Calculated properties

hybrid DFT (HSE06) predicts that Au2LaSi2 (space group I4/mmm, No. 139) has an atomic volume of 20 A^3/atom. Measurements on it find a volume of 19.15 Å³/atom (diffraction).
DFT (r2SCAN) gives ordered Rb0.25K0.75CuO (space group Imm2, No. 44) an atomic volume of 22 A^3/atom.
DFT (r2SCAN) gives Cu2PdPt (space group Fm-3m, No. 225) an atomic volume of 13 A^3/atom.
TPSS gives HfInIr2 (space group P4/mmm, No. 123) an atomic volume of 17 A^3/atom.
HSE12s+SOC gives C2TiW2 (space group Immm, No. 71) an atomic volume of 12 A^3/atom.
PET-OMat-S+D3(BJ) (machine-learned potential) predicts that Sc2InGaS6 (space group Pm) has an atomic volume of 23 A^3/atom.
DFT (r2SCAN) gives rocksalt CdO an atomic volume of 13 A^3/atom. In the lab, it shows a volume of 12.94 Å³/atom (diffraction).
DFT-PBEsol predicts that α-Zn2V2O7 (space group C2/c) has an atomic volume of 13 A^3/atom. Measurements on Zn2V2O7 (C2/m) find a volume of 12.71 Å³/atom (diffraction).
DFT-PBEsol gives FeHf2Mn3 (space group R-3m, No. 166) an atomic volume of 14 A^3/atom.
MACE-MPA-0 (machine-learned potential) gives InSiSr2 (space group C2, No. 5) an atomic volume of 32 A^3/atom.
DFT (r2SCAN) predicts that ordered Ba0.5Sr0.5FeS3 (space group Fm-3m, No. 225) (remark: doubtful) has an atomic volume of 21 A^3/atom.
DFT-PBEsol gives Cs5RbCl2Br4 (space group C2/m) an atomic volume of 44 A^3/atom.